{"formula": "Po3Bi2", "case": "sheet", "xc": "HSE06+D3", "calculated E_gap [eV]": 0.8}
{"formula": "orthorhombic Al2Pt2Rh", "sg": "Cmmm", "xc": "revTPSS", "calculated E_gap [eV]": 0.0}
{"formula": "cubic PdLuLiGe", "sg": "F-43m", "xc": "DD-PBE0", "calculated E_gap [eV]": 0.5}
{"formula": "trigonal Cd5ZnS2Te4", "sg": "P3m1", "xc": "MS2", "calculated E_gap [eV]": 0.5}
{"formula": "YNi2In", "sg": "Pmma", "xc": "HISS", "calculated E_gap [eV]": 0.0}
{"formula": "tetragonal InCuCoCr", "sg": "P4/nmm", "case": "superlattice period 1 + 1", "xc": "BEEF-vdW", "calculated E_gap [eV]": 0.0}
{"formula": "monoclinic VTaBi2O8", "sg": "P2/c", "case": "superlattice period 2 + 2", "xc": "hybrid DFT (HSE06)", "calculated E_gap [eV]": 3.9}
{"formula": "tetragonal SnZrSe2S2", "sg": "P-4", "case": "superlattice period 2 + 2", "xc": "HSE06@PBE", "calculated E_gap [eV]": 2.0}
{"formula": "Cs2Zn2AsP", "sg": "P-3m1", "case": "2 + 2 superlattice", "xc": "hybrid DFT (HSE06)", "calculated E_gap [eV]": 1.0}
{"formula": "orthorhombic SnCu2", "sg": "Pnma", "xc": "DFT (r2SCAN)", "calculated E_gap [eV]": 0.0}
{"formula": "monoclinic ZnSiPSb", "sg": "Cc", "xc": "hybrid DFT (HSE06)", "calculated E_gap [eV]": 1.5}
{"formula": "orthorhombic Ni5Ti", "sg": "Cmmm", "xc": "hybrid DFT (HSE06)", "calculated E_gap [eV]": 0.0}
{"formula": "orthorhombic Co3Ir", "sg": "Imm2", "xc": "r2SCAN+rVV10", "calculated E_gap [eV]": 0.0}
{"formula": "monoclinic HfCs2F4Br2", "sg": "C2/m", "xc": "rVV10", "calculated E_gap [eV]": 4.6}
{"formula": "tetragonal MgP2", "sg": "I4122", "xc": "HSEsol", "calculated E_gap [eV]": 1.9}
{"formula": "orthorhombic Al2Pt2NiTi", "sg": "Amm2", "xc": "hybrid DFT (HSE06)", "calculated E_gap [eV]": 0.0}
{"formula": "orthorhombic CoMnSi", "sg": "Pnma", "xc": "DFT (PBEsol)", "calculated E_gap [eV]": 0.0}
{"formula": "monoclinic Zr2TeSe", "sg": "P21/c", "case": "superlattice period 2 + 2", "xc": "DFT (PBEsol)", "calculated E_gap [eV]": 0.0}
{"formula": "monoclinic Pd4La2Sb2AsP", "sg": "P21/m", "case": "superlattice period 2 + 2", "xc": "DFT (r2SCAN)", "calculated E_gap [eV]": 0.0}
{"formula": "orthorhombic AlPd", "sg": "Pnma", "xc": "HSEsol+SOC", "calculated E_gap [eV]": 0.0}
{"formula": "V4Cr", "sg": "R-3m", "xc": "OFR2", "calculated E_gap [eV]": 0.0}
{"formula": "cubic PtTi3", "sg": "Pm-3m", "xc": "PBEsol+DMFT", "calculated E_gap [eV]": 0.0, "measured": "PtTi3 (Pm-3n): band gap 0 eV (a metal, no gap)"}
{"formula": "monoclinic SnMg2GeO6", "sg": "C2/m", "case": "superlattice period 1 + 1", "xc": "hybrid DFT (HSE06)", "calculated E_gap [eV]": 4.2}
{"formula": "Heusler AlCo2Ta", "xc": "hybrid DFT (HSE06)", "calculated E_gap [eV]": 0.0}